D03 Fe3Ge (ε_[111] = -1.2%, uniaxial) was studied in optB88-vdW, where its density of states within about 0.2 eV of the Fermi level equals 0.787 states/eV per atom, its mean Fermi velocity equals 2.628 10⁵ m/s, its spin polarisation near the Fermi level equals -22.36 %, its largest spin moment on one atom equals 2.524 μB, its energy relative to the unstrained cell equals 1.694 meV/atom and its uniaxial stress, positive in tension equals -3.927 GPa. In the lab, unstrained Fe3Ge (Pm-3m) shows an ordered moment of 2.2 μB (for Fe, magnetization and Mossbauer spectroscopy).
Within LDA+SOC, orthorhombic WMoCSi (Pmm2) is found to have a density of states within about 0.2 eV of the Fermi level of 0.486 states/eV per atom and a mean Fermi velocity of 3.651 10⁵ m/s.
LaAu2Zn2 (I4/mmm) (+0.5% uniaxial strain along [001]) was studied in DFT-PBEsol, where its density of states within about 0.2 eV of the Fermi level equals 0.579 states/eV per atom, its energy relative to the unstrained cell equals -0.004 meV/atom and its uniaxial stress, positive in tension equals 0.147 GPa.
Within WC, orthorhombic La2CuSi (Pmm2) (keeping the La2CuAl lattice) is found to have a density of states within about 0.2 eV of the Fermi level of 0.775 states/eV per atom and a mean Fermi velocity of 2.357 10⁵ m/s.